compound  symmetry  system  method  remark  result  expt.
tetragonal Nb8Re (110)  I4/mmm  -  DFT (r2SCAN)  -  γ_surf 2.3 J/m2  -
rhombohedral CrHf4N5  R-3m  -  DFT (r2SCAN)  -  bulk modulus B0 272 GPa  -
hexagonal SrNi2Ir3 (21-31)  P6/mmm  NSP calculation  DFT (r2SCAN)  -  E_vac − EF 4.1 eV  -
monoclinic InAsS  P2_1/m  -  r2SCAN+rVV10  -  Wulff shape elongation 1.59; equilibrium crystal shape (ECS) flatness 1.16; weighted surface energy of the Wulff shape 0.55 J/m2; nanoparticle formation energy (size 5 nm) -0.362 eV/atom; equilibrium morphology sphericity 0.90  -
tetragonal Ti2VMo2  I4/mmm  -  DFT (r2SCAN)  the magnetic order is undecided  magnetization M 0.0 μB per atom  -
hexagonal Ge2Sb2Te5  P-3m1  -  vdW-DF-cx  -  ΔHf -0.1 eV/atom  formation enthalpy -96.16 kJ/mol (layered tetradymite-like, 298 K, silver-saturated, extrapolated from 455-505 K, EMF of galvanic cells)
orthorhombic La3AsN2  Pmmn  -  DFT (r2SCAN)  -  V/N 23 Å³ per atom  -
hexagonal Ga2S3  -  point defect Sb(S)  r2SCAN, against HSE06's band edges  -  EC − ED 1.55 eV; acceptor ionisation energy (EA − EV) 2.40 eV; depth of the defect's deepest level from the nearer band edge 1.38 eV  -
Pd3Cu3Ga2  P-4m2  neutral Ga vacancy  DFT (r2SCAN)  -  vacancy-induced change in total magnetic moment 0.00 μB  -
SrCu2O2  I41/amd  -  DD-RSH-CAM with spin-orbit coupling  -  computed electronic band gap 4.2 eV  band gap 3.3 eV (tetragonal, direct)
cubic ZrO2  Fm-3m  -  DFT (r2SCAN)  -  V/N 11 Å³ per atom  volume 11.34 Å³/atom (diffraction)
hexagonal Sm2O3  P-3m1  -  DFT (r2SCAN)  -  V/N 15 Å³ per atom  Sm2O3 (C2/m): volume 14.97 Å³/atom (diffraction)
orthorhombic SnGe2O6  Ibam  -  hybrid DFT (HSE06)  -  computed minimum direct band gap 4.67 eV; computed fundamental gap including spin–orbit effects 4.60 eV  -
Sr4Bi2S  I4/mmm  -  r2SCAN+rVV10  -  ΔHf -1.4 eV/atom  -
tetragonal ScHf4NbSi4  P4/m  -  DFT (r2SCAN)  -  bulk modulus B0 148 GPa  -
cubic PdCdSb (331)  F-43m  -  DFT (r2SCAN)  -  γ_surf 0.8 J/m2  -
tetragonal Zr5CrSb2  I4/mcm  -  DFT (PBEsol)  -  bulk modulus B0 115 GPa  -
Cr2F5  C2/c  -  r2SCAN+rVV10  -  bulk modulus B0 54 GPa  -
SrZn2O3  Pnma  -  DFT (r2SCAN)  -  theoretical density 5.34 g/cc; energy above the convex hull of competing phases 79 meV atom⁻¹; cohesive energy (E_coh) 4.23 eV/atom  -
monoclinic CdZn2Te3 (010)  Cc  -  band alignment (HSE06, as a correction to r2SCAN+rVV10)  -  HSE06 driving force for photocatalytic H₂ evolution at pH 7 0.55 eV; OER driving force of photogenerated holes at pH 7 from HSE06 0.35 eV; min(HER margin, OER margin) at pH = 7 (HSE06, most stable surface) 0.35 eV  -
orthorhombic La3As2Se  Immm  -  r2SCAN+rVV10  -  bulk modulus B0 74 GPa  -
AuIn32As7P24  Cmm2  -  r2SCAN+rVV10  -  ΔHf -0.3 eV/atom  -
monoclinic Ca2WO5  P2_1/c  -  hybrid DFT (HSE06)  -  ΔHf -2.7 eV/atom  -
rhombohedral Ca6N2Te3 (12-32)  R-3c  -  r2SCAN+rVV10  -  γ_surf 0.8 J/m2  -